Calculated properties

Compound & Symmetry & Case & Theory & Remark & Result & expt. \\
\hline
BP & P6$_3$mc & external pressure of 10 GPa & LDA & - & lowest optical phonon at the zone centre (negative if imaginary) 208.6 cm⁻¹; mean electronic relative permittivity 9.120 & BP (zinc-blende, F-43m) at ambient pressure: electronic permittivity = 8.2 \\
ordered Hf$_{0.5}$Zr$_{0.5}$SiO$_4$ & I-4m2 & ε_[100] = -0.8%, uniaxial & HSE06@PBE & - & computed band gap 7.01 eV & - \\
NaRhO2 & R-3m & - & PBE & doubtful & density of states within about 0.2 eV of the Fermi level 0.203 states/eV per atom & - \\
M'-TaYO$_4$ & - & +3% biaxial (100) strain at constant perpendicular cell length & PBEsol & - & computed smallest direct gap 4.286 eV & unstrained TaYO4 (C2/c): band gap = 5.0 eV (transmittance) \\
copper indium oxide CuInO$_2$ & P4mm & - & PBEsol & - & density of states within about 0.2 eV of the Fermi level 0.379 states/eV per atom; mean Fermi velocity 4.849 10⁵ m/s & - \\
sodium manganese indium telluride NaMn$_2$InTe$_4$ & I-42m & - & PBE & - & lattice constant a 6.607 Å; lattice constant c 12.62 Å; density 4.569 g/cm³; mean distance to the nearest neighbour 2.772 Å & - \\
Ga$_6$P$_5$As & C222 & - & PBEsol & doubtful & mean electron mass 0.39 m_e & - \\
ordered Ga$_{1.5}$Al$_{0.5}$O$_3$ & Cm & ε_[001] = +2%, uniaxial & rSCAN & - & computed band gap 3.28 eV & Ga1.5Al0.5O3 (alloy, monoclinic beta, C2/m): band gap = 5.15 eV (film, XPS energy loss onset) \\